| formula | symmetry | system | functional | remark | result | measured |
|---|---|---|---|---|---|---|
| MoW2O9 | Cmmm, orthorhombic | biaxial ε∥ = -1.5%, (010) plane | DFT-LDA | - | average volume per atom 14.3 Å^3/atom | - |
| AlGa2PAs2 | I-4m2, tetragonal | - | GFN1-xTB (tight binding) | - | Voigt–Reuss–Hill shear modulus 31.35 GPa; Young's modulus (Voigt–Reuss–Hill average) 80.73 GPa; C11 111.2 GPa; C12 30.60 GPa; C13 48.73 GPa; C33 91.88 GPa | - |
| CuAlSe2 | Amm2 | - | DFT-LDA | - | formation energy from the elements -0.37 eV/atom | - |
| Sn3Si5 | C2/c, monoclinic | - | PBE0 | - | computed direct gap Eg,dir 1.726 eV | - |
| AgIn | P-6m2 | +2.25% uniaxial strain along [11-20], other dimensions held | RPBE | without LO-TO splitting | highest phonon wavenumber at q = 0 (without LO–TO splitting) 133 cm⁻¹ | - |
| MgCrO2 | P4/mmm | - | SCAN | not the ground state | computed VBM–CBM gap 0.00 eV | - |
| Cr2VZr4N7 | C2/m, monoclinic | - | GGA-PBEsol | - | computed VBM–CBM gap 0.00 eV | - |
| PtWSe2Te2 | P3m1, trigonal | - | LDA (VWN) | - | computed VBM–CBM gap 0.00 eV | - |
| Ti2ZrSr3O9 | Cmmm, orthorhombic | biaxial ε∥ = -2.25%, (001) plane | DFT-LDA | - | conduction-band effective mass 0.56 m_0 | - |
| MoSiC2 | P63mc, hexagonal | - | PET-MAD-S 1.6 (machine-learned potential) | - | formation energy from the elements 0.22 eV/atom | - |
| W2GeSi3 | Amm2, orthorhombic | - | GGA-PBE | - | average volume per atom 14.1 Å^3/atom | - |
| Au2Zr | I4/mmm, tetragonal | - | GGA-PBEsol | - | ρ 14.72 g cm⁻³; avg. NN distance rNN 2.883 Å; lattice parameter a 3.541 Å; unit-cell edge length c 8.731 Å; average distance from the Au site to its 10 nearest neighbors 2.897 Å | a = 3.544, c = 8.732 Å (MoSi2 type) |
| Sc2InHf2N5 | R-3m | - | MACE-MPA-0 (machine-learned potential) | - | lowest zone-centre optic mode frequency (negative when imaginary) 35.64 cm⁻¹ | - |
| CrNb3N4 | Imm2, orthorhombic | - | r2SCAN meta-GGA | - | DOS at EF 0.350 states/eV per atom | - |
| HfTiNbN3 | Cmmm | - | GGA-PBEsol | - | DOS within ~0.4 eV of EF 0.440 states/eV per atom; relative energy vs. I4mm ordering 7.488 meV per atom | - |
| HfTaSe4 | C2/m | - | GGA-PBE | - | DOS within ~0.2 eV of EF 0.339 states/eV per atom | - |
| tetragonal molybdenum(IV) oxide | - | input space group Pnnm, external pressure 5 GPa | DFT-LDA | - | magnetic moment per atom 0.41 Bohr magnetons per atom | - |
| Ga2MgGeN4 | Pmm2, orthorhombic | biaxial ε∥ = -1%, (001) plane | PET-MAD-S 1.6 (machine-learned potential) | - | average volume per atom 11.5 Å^3/atom | - |
| LiAlC | P63/mmc | - | GGA-PBE | - | conduction-band effective mass 0.29 m_0 | - |
| ZnNiTi2 | P4/mmm, tetragonal | - | MACE-MPA-0 (machine-learned potential) | - | Voigt–Reuss–Hill shear modulus 33.12 GPa; Young's modulus (Voigt–Reuss–Hill average) 91.30 GPa; C11 148.6 GPa; C12 118.9 GPa; C13 111.6 GPa; C33 143.4 GPa | - |
| GeMg2Se3 | P-3m1 | - | RPBE | - | lowest zone-centre optic mode frequency (negative when imaginary) 39.28 cm⁻¹ | - |
| ScMo3N | Pm-3m, cubic | at 1.5 GPa | PET-OMAD-S (machine-learned potential) | - | average volume per atom 14.1 Å^3/atom | - |
| beta-trisilicon tetranitride | - | [1-100] axis strained uniaxially by -2% | r2SCAN meta-GGA | - | direction-averaged hole mass mh (harmonic mean) 0.993 m_0; strain energy 4.398 meV per atom; uniaxial normal stress (compression negative) -6.674 GPa | - |
| MoSTe | R3m, rhombohedral | +3.6% (0001) biaxial strain, out-of-plane dimension fixed | HSE06@PBE | - | computed VBM–CBM gap 0.67 eV | - |
| Sn3SiGe4 | P3m1 | - | r2SCAN+SOC | - | DOS within ~0.2 eV of EF 0.156 states/eV per atom | - |
| TaS2 | - | sheet | GGA-PBEsol | - | work function Φ 5.98 eV | - |
| tetragonal barium metatitanate | - | [110] axis strained uniaxially by +1.2% | GGA-PBEsol | - | lowest zone-centre optic mode frequency (negative when imaginary) -166.0 cm⁻¹; ε∞ (isotropic average) 6.277; direction-averaged n(0) 2.505 | unstrained BaTiO3 (P4mm): refractive index 2.365 (at 546 nm); unstrained BaTiO3 (tetragonal perovskite, P4mm): electronic permittivity 5.3 (single crystal, ellipsometry) |
| SiGe | P3m1 | +1% uniaxial strain along [0001] | GFN1-xTB (tight binding) | - | computed VBM–CBM gap 0.29 eV | Si0.5Ge0.5 (alloy, amorphous): optical gap 1.43 eV (film, hydrogenated a-Si,Ge:H, about 50 at.% Ge, magnetron sputtered, Tauc plot) |
| GeSi2C2Sn | Cm | +1.5% uniaxial strain along [010], other dimensions held | SCAN | - | DOS within ~0.2 eV of EF 0.031 states/eV per atom | - |
| RuHfSr2O6 | C2/m, monoclinic | - | GGA-PBEsol | - | shortest O nearest-neighbour distance 1.974 Å; longest O bond length in the first coordination shell 2.046 Å | - |
| Na6CS | Pmmm, orthorhombic | - | PET-OMAD-S (machine-learned potential) | - | formation energy from the elements 0.16 eV/atom | - |
| Al11RuTa4 | C222, orthorhombic | - | MACE-MPA-0 (machine-learned potential) | - | formation energy from the elements -0.34 eV/atom | - |